DFT results

compound & symmetry & system & functional & remark & result & experimental value \\
\hline
C15 Cr2Nb & - & +2.4% uniaxial strain along [110], other dimensions held & TASK & - & mean density of states in a window of roughly ±0.2 eV centred on E_F 0.949 states/eV per atom & - \\
AlO3Ti & R-3 & +0.5% biaxial strain in the (0001) plane & r2SCAN meta-GGA & - & mean density of states in a window of roughly ±0.2 eV centred on E_F 0.395 states/eV per atom; spin polarisation near the Fermi level 100 %; maximum site-projected spin moment 0.733 μB; energy difference ΔE with respect to the unstrained lattice 0.693 meV atom⁻¹; average in-plane stress (tensile positive) 2.248 GPa & - \\
NbRu2In & Fm-3m & - & GGA-PBEsol & - & mean density of states in a window of roughly ±0.2 eV centred on E_F 0.104 states/eV per atom; intraband plasma frequency ω_p (isotropic average) 1.591 eV; direction-averaged resistivity scaling figure of merit (ρ_0λ) 89.10 10⁻¹⁶ Ω m² & - \\
Ta3Ru & Pm-3n & on the lattice of Mo3Ru & HSEsol+SOC & - & mean density of states in a window of roughly ±0.2 eV centred on E_F 0.449 states/eV per atom & - \\
BiTiZn & I4/mmm & - & mBEEF & - & mean density of states in a window of roughly ±0.2 eV centred on E_F 0.568 states/eV per atom & - \\
CN2Ta2W & Pm & - & r2SCAN+SOC & - & mean density of states in a window of roughly ±0.2 eV centred on E_F 0.131 states/eV per atom & - \\
MnCo3 & Pm-3m & - & LDA+SOC & - & mean density of states in a window of roughly ±0.2 eV centred on E_F 2.279 states/eV per atom; maximum site-projected spin moment 1.915 μB; largest orbital moment magnitude on any atom 0.038 μB & Co0.75Mn0.25 (alloy, Fm-3m): ordered moment 0.6 μB (for Co, average moment) \\
CsCl-type AlPd & - & +2.4% biaxial strain in the (001) plane & r2SCAN+rVV10 & - & mean density of states in a window of roughly ±0.2 eV centred on E_F 0.307 states/eV per atom; mean carrier speed at the Fermi energy 10.76 10⁵ m/s & - \\
La2NiSi & R3m & - & r2SCAN+SOC & - & mean density of states in a window of roughly ±0.2 eV centred on E_F 0.697 states/eV per atom; mean carrier speed at the Fermi energy 2.814 10⁵ m/s & - \\
Ir3Ni2 & C2/m & - & DFT-LDA & - & mean density of states in a window of roughly ±0.2 eV centred on E_F 1.135 states/eV per atom & - \\
Al3NiPtRh & P3m1 & -3% biaxial strain in the (0001) plane & r2SCAN meta-GGA & - & mean density of states in a window of roughly ±0.2 eV centred on E_F 0.484 states/eV per atom; intraband plasma frequency ω_p (isotropic average) 6.277 eV; free-carrier plasma energy in the ab plane 6.234 eV; ω_p ∥ c 6.362 eV; direction-averaged resistivity scaling figure of merit (ρ_0λ) 8.960 10⁻¹⁶ Ω m²; ρ_0λ within the basal plane 9.227 10⁻¹⁶ Ω m² & - \\
Ni3Sb & Pm-3m & - & r2SCAN+rVV10 & - & mean density of states in a window of roughly ±0.2 eV centred on E_F 0.854 states/eV per atom; mean carrier speed at the Fermi energy 2.857 10⁵ m/s; intraband plasma frequency ω_p (isotropic average) 4.255 eV; direction-averaged resistivity scaling figure of merit (ρ_0λ) 8.385 10⁻¹⁶ Ω m² & - \\
AgCoSe2 & I-42d & - & BEEF-vdW & - & mean density of states in a window of roughly ±0.2 eV centred on E_F 0.968 states/eV per atom; maximum site-projected spin moment 1.807 μB & - \\
NiW2 & Cmmm & - & HSE06 hybrid DFT & - & mean density of states in a window of roughly ±0.2 eV centred on E_F 0.568 states/eV per atom & - \\
AgBi2CuIn2 & F222 & - & r2SCAN+SOC & - & mean density of states in a window of roughly ±0.2 eV centred on E_F 0.407 states/eV per atom & - \\
SbSnZn4 & P4/mmm & - & HSE06 hybrid DFT & doubtful & mean density of states in a window of roughly ±0.2 eV centred on E_F 0.247 states/eV per atom & - \\
MoNbSi & P-62m & - & LDA (VWN) & - & mean density of states in a window of roughly ±0.2 eV centred on E_F 0.400 states/eV per atom & - \\
ordered Hg0.4Cd0.6 & C2/m & - & DFT-LDA & - & mean density of states in a window of roughly ±0.2 eV centred on E_F 0.297 states/eV per atom & - \\
platinum monogermanide & P3m1 & - & r2SCAN meta-GGA & - & mean density of states in a window of roughly ±0.2 eV centred on E_F 0.503 states/eV per atom & - \\
platinum diantimonide & Fm-3m & - & optB88-vdW & - & mean density of states in a window of roughly ±0.2 eV centred on E_F 0.360 states/eV per atom; mean carrier speed at the Fermi energy 7.194 10⁵ m/s & - \\
Ag3AuCa & I4mm & - & DFT-LDA & - & mean density of states in a window of roughly ±0.2 eV centred on E_F 0.393 states/eV per atom & - \\
FeCo3Mn4 & Im-3m & - & r2SCAN+rVV10 & doubtful & mean density of states in a window of roughly ±0.2 eV centred on E_F 0.640 states/eV per atom; spin polarisation near the Fermi level 87.00 %; maximum site-projected spin moment 3.195 μB & - \\
Hf3MoSi2 & Cmmm & - & r2SCAN+SOC & - & mean density of states in a window of roughly ±0.2 eV centred on E_F 0.644 states/eV per atom & - \\
GeSiVW & Pmm2 & on the lattice of WTiSiGe & r2SCAN+rVV10 & - & mean density of states in a window of roughly ±0.2 eV centred on E_F 0.694 states/eV per atom & - \\
Sr2CoAuN & P4/mmm & - & r2SCAN meta-GGA & - & mean density of states in a window of roughly ±0.2 eV centred on E_F 0.422 states/eV per atom & - \\
RhW & Pmma & - & HSE06 hybrid DFT & - & mean density of states in a window of roughly ±0.2 eV centred on E_F 0.591 states/eV per atom; mean carrier speed at the Fermi energy 5.942 10⁵ m/s & - \\
Hf2PTi2 & P-3m1 & - & HSE06 hybrid DFT & - & mean density of states in a window of roughly ±0.2 eV centred on E_F 0.505 states/eV per atom & - \\
ZnTi5 & P-6m2 & - & WC & - & mean density of states in a window of roughly ±0.2 eV centred on E_F 0.961 states/eV per atom & - \\
MgPt6Ti & P4/mmm & - & DFT-LDA & - & mean density of states in a window of roughly ±0.2 eV centred on E_F 0.609 states/eV per atom & - \\
Ti3N2 & R3m & on the lattice of Hf3N2 & AM05 & - & mean density of states in a window of roughly ±0.2 eV centred on E_F 0.882 states/eV per atom & - \\
Al4As3GaN2 & R3m & +0.75% biaxial strain in the (0001) plane & GGA-PBEsol & - & mean density of states in a window of roughly ±0.2 eV centred on E_F 0.065 states/eV per atom; energy difference ΔE with respect to the unstrained lattice 1.038 meV atom⁻¹; average in-plane stress (tensile positive) 1.290 GPa & - \\
CoMo4Si & I422 & - & LAK & - & mean density of states in a window of roughly ±0.2 eV centred on E_F 0.925 states/eV per atom & - \\